Computed values

| Formula | Symmetry | Case | Theory | Volume [Å³ per atom] | measured |
|---|---|---|---|---|---|
| La$_{2}$AgO$_{4}$ | #14 | - | DFT-r2SCAN | 16 | - |
| CaSnGe$_{6}$Se$_{8}$ | #71 | - | r2SCAN+rVV10 | 23 | - |
| V$_{3}$Sb$_{2}$ | #12 | - | r2SCAN+rVV10 | 18 | - |
| ScIrSbTe$_{5}$ | #12 | - | r2SCAN+rVV10 | 29 | - |
| NbFe$_{2}$Rh$_{3}$ | #123 | - | DFT-r2SCAN | 14 | - |
| LaMg$_{3}$As$_{3}$ | #58 | - | r2SCAN+rVV10 | 25 | - |
| Nb$_{2}$Fe | #139 | - | DFT-PBEsol | 15 | - |
| Ta$_{2}$SnAs$_{3}$ | #8 | - | r2SCAN+rVV10 | 19 | - |
| GaZr$_{2}$MoN$_{5}$ | #1 | spin-paired calculation | DFT-r2SCAN | 12 | - |
| Sr$_{2}$AgF$_{7}$ | #2 | - | DFT-r2SCAN | 17 | - |
| Ti$_{2}$RuO | #11 | - | DFT-r2SCAN | 13 | - |
| Ti8OsCu2Te | Cmcm | - | HSE06+D3 | 15 | - |
| Sr$_{2}$TaP$_{2}$ | #72 | spin-paired calculation | DFT-r2SCAN | 26 | - |
| Bi$_{2}$SiSe$_{5}$ | #166 | - | r2SCAN+rVV10 | 28 | - |
| AgNbF$_{6}$ | #225 | - | DFT-r2SCAN | 20 | - |
| antifluorite dipotassium monoxide | #225 | - | DFT-r2SCAN | 21 | volume = 22.22 Å³/atom (diffraction) |
| Sc2GaTiO6 | Ibca | - | r2SCAN+U | 11 | - |
| Zn2Sn2As3P | P-3m1 | - | r2SCAN+rVV10 | 22 | - |
| Ca$_{6}$TiO$_{8}$ | #225 | spin-paired calculation | DFT-r2SCAN | 14 | - |
| ScZn$_{2}$Ga | #62 | - | DFT-r2SCAN | 16 | - |
| ScAl$_{3}$O$_{6}$ | #206 | - | DFT-r2SCAN | 10 | - |
| Ni3CuGe3Si | Pm | - | r2SCAN+rVV10 | 13 | - |
| NiP$_{2}$Se$_{7}$ | #164 | - | r2SCAN+rVV10 | 20 | - |
| Bi$_{2}$ZrO$_{5}$ | #77 | - | r2SCAN+rVV10 | 15 | - |